First-principles data

With DFT-PBEsol, we obtain for GaAl3BN5 (#160) a CBM effective mass of 0.40 m_e.
With DFT (r2SCAN), we obtain for Ge3Pb4C3 (#160) an enthalpy of formation of 0.68 eV atom⁻¹.
Calculations on KBaAs (#189) with N12 yield a mean atomic volume of 34.5 A^3/atom.
With LAK, we obtain for Cd5BeS3Te3 (Cm) (-3.6% biaxial strain in the (001) plane) a direction-averaged hole mass m_h (harmonic mean) of 0.400 m_e.
Calculations on AuP3O8 (#12) with SCAN+rVV10 yield a calculated band-gap energy of 3.38 eV.
Calculations on Fe3CoPd2Ni6 (#99) (+0.5% biaxial strain in the (110) plane) with DFT (r2SCAN) yield a mean atomic volume of 11.8 A^3/atom.
With HISS, we obtain for UAsTe (#129) (+4.5% biaxial strain in the (001) plane) (remark: doubtful: the run may have ended in a false, metastable or unconverged electronic or spin state) a mean atomic volume of 26.9 A^3/atom. As measured, unstrained UAsTe (P4/nmm) has a volume of 25.36 Å³/atom (diffraction).
With DFT (r2SCAN), we obtain for Pb3WO6 (#225) (at 3 GPa) a CBM effective mass of 0.39 m_e.
Calculations on 6H-SiC (P63mc) (started as P63mc (form 2)) with DFT-PBEsol yield an energy per atom referenced to the R3m structure of -0.81 meV per atom.
With DFT-PBEsol, we obtain for CsHTe (#11) a mean atomic volume of 37.2 A^3/atom.
Calculations on indium tungstate (#60) (+1.5% biaxial strain in the (001) plane) with DD-RSH-CAM yield a calculated E_g (direct) of 8.579 eV.
With DFT (r2SCAN), we obtain for Sn2Cd3SeTe4 (#8) a mean atomic volume of 36.2 A^3/atom.